formula  space group  case  functional  remark  result  expt.
Ti3ZnAl  Cmcm  (110) surface, 7.6 Å film  HSE06  doubtful: it includes the strain energy of another functional's geometry  surface energy γ 2.1 J/m^2  -
CuAl2-type AgIn2  -  Hf_In center, 1/16 substitution  HSEsol  -  D(E) averaged from about 0.4 eV below to about 0.4 eV above E_F 0.366 states/eV per atom  -
hafnium tantalum germanide (HfTaGe)  I4/mmm, #139  -  r2SCAN  -  a 3.855 Å; lattice constant c 14.71 Å  -
intermetallic Pd4AuSn (100) surface  C2/m, #12  4.2 Å thick layer  r²SCAN+SOC  doubtful: it includes the strain energy of another functional's geometry  surface energy γ 1.5 J/m^2  -
AuInSn  P42/mmc  -  SCAN  doubtful: it includes the strain energy of another functional's geometry  formation energy per atom -0.3 eV atom⁻¹  -
Ti4AlCNO  Imm2, #44  -  HSE06  -  calculated energy band gap 0.0 eV  -
TiNbCAs  P-3m1, #164  N_C center (next to 6 Nb), 1/8 substitution  r2SCAN  -  substitutional energy -0.5 eV  -
rubidium cadmium zinc sulfide (Rb2CdZn2S4)  C2/m, #12  (010) surface plane, 7.7 Å thick layer  HSE06  -  calculated energy band gap 2.6 eV  -
Cs2TiBr5I  I4mm  neutral Cs vacancy, 36-atom cell  r2SCAN  -  mean radial displacement of the defect's first coordination shell (positive outward) 0.020 Å; maximum change in position of a host atom 0.078 Å  -
intermetallic YPt2In (010) surface  P2_1/m, #11  4.4 Å thick layer  r2SCAN  -  surface energy γ 1.1 J/m^2  -
cadmium arsenide (CdAs4)  P2_1/c, #14  Se_As center (4-fold site), 1/24 substitution  r2SCAN  -  a 5.516 Å; cell parameter along the b axis 5.546 Å; lattice constant c 8.151 Å; ⟨d_NN⟩ (dopant site, 4-fold coordination) 2.733 Å; atomic volume change ΔΩ/Ω_0 0.463 %  -
intermetallic TiPd2Cd  P4/mmm, #123  -  PBEsol  -  a 4.652 Å; lattice constant c 2.943 Å; crystallographic density D_x 9.729 g/cm^3; average nearest-neighbour interatomic distance 2.752 Å; average bond length from Pd to its 12 closest atoms 2.874 Å  -
γ′-GaSe  R-3m, #166  -  rVV10  doubtful: it relaxed to a cell whose proportions differ from the given one's by over 8%  average volume per atom 26 Å^3/atom  GaSe (P63/mmc): volume = 24.24 Å³/atom (diffraction)
cubic K2MnF6  -  Cs_K center, 1/8 substitution  SOGGA11  -  total magnetic moment per cell 12 μB; maximum atom-resolved spin moment 2.668 μB  -
HfZr4C4N  I4/mmm  (110) surface, 4.6 Å film  HSEsol  -  electron work function 2.7 eV  -
InAl4PSb4 (100) surface  I-4, #82  19.2 Å thick layer  TASK  -  electron affinity 4.2 eV  -
titanium vanadium aluminum nitride (Ti2V2AlN3)  P6_3/mmc, #194  -  HSE06  -  formation energy per atom -1.3 eV atom⁻¹  -
ferroelectric orthorhombic ZrO2 (110) surface  -  7.3 Å thick layer  PBEsol  -  surface energy γ 1.5 J/m^2  ZrO2 (monoclinic, P21/c): mean surface energy = 1.9 J/m² (surface enthalpy, derived from experimental data)
Pt5Se7Te3  P1  Br substituting for Te (site 3 of 3), 1 in 6  PET-OMat-S (machine-learned potential)  doubtful: it includes the strain energy of another functional's geometry  substitutional energy 0.6 eV  -
NbGeTe4  Cmc2_1, #36  2D slab, N = 2 layers  rVV10  -  D(E) averaged from about 0.2 eV below to about 0.2 eV above E_F 0.517 states/eV per atom  -
strontium oxide (SrO)  P6_3/mmc, #194  (10-11) surface plane, 11.9 Å thick layer  N12-SX  -  calculated min. direct gap 3.180 eV  SrO (Fm-3m): smallest direct gap = 5.79 eV (at X, at an unstated temperature, by optical measurements, on a single crystal)
Sc4CSn2  I4/mmm  (001) surface, 22.2 Å film  r2SCAN  -  average nearest-neighbour interatomic distance 2.481 Å; slab thickness between the outermost nuclei 19.43 Å; shortest interatomic distance d_min 2.225 Å  -
intermetallic CoFe (110) surface  Pm-3m, #221  7.9 Å thick layer  HSE06  -  electron work function 4.7 eV  -
HoRh2B2C (100) surface  I4/mmm, #139  3.7 Å thick layer  PBEsol  not the ground state  calculated energy band gap 0.0 eV  -
Pt5S2Se6Te2  P1, #1  Sb_Te center (site 1 of 2), 1/4 substitution  r²SCAN+D3(BJ)  -  substitutional energy 0.0 eV  -
AlB2-type MoB2  -  -  rMS-RPBEl  -  D(E) averaged from about 0.4 eV below to about 0.4 eV above E_F 0.480 states/eV per atom  -
ε-Ni3N  -  V_Ni^× center, supercell of 24 atoms, under nitrogen-rich conditions  HSE06  doubtful: it includes the strain energy of another functional's geometry  formation energy 1.1 eV  -
AgBiOSe  P4/nmm, #129  -  r2SCAN  -  conduction-band effective mass 0.19 m0  -
Hf5C4N (010) surface  Immm, #71  9.2 Å thick layer  PET-OMat-S (machine-learned potential)  -  surface energy γ 1.6 J/m^2  -
copper zirconium fluoride (CuZrF6)  C2/m, #12  -  PBEsol  -  average volume per atom 16 Å^3/atom  -
silver tantalum niobium oxide (Ag4TaNb3O12)  Im-3m, #229  -  r²SCAN+rVV10  -  conduction-band effective mass 0.42 m0  -
intermetallic Ti4MoIr3 (100) surface  I4/mmm, #139  6.6 Å thick layer  PBEsol  -  D(E) averaged from about 0.2 eV below to about 0.2 eV above E_F 0.847 states/eV per atom  -